How well do first-principles methods describe C28H24N2O4S4 (P-1)?

### Volume
| source | value | notes |
|---|---|---|
| r²SCAN+rVV10 | 9.954 Å³/atom | calculated |
| rVV10 | 10.02 Å³/atom | calculated |
| r²SCAN+D3(BJ) | 10.06 Å³/atom | calculated |
| SevenNet-l3i5+D3(BJ) (machine-learned potential) | 10.11 Å³/atom | calculated |
| PET-MAD-S 1.6+D3(BJ) (machine-learned potential) | 10.19 Å³/atom | calculated |
| HSE06+D3 | 10.36 Å³/atom | calculated |
| experiment | 10.78 Å³/atom | 296 K, diffraction |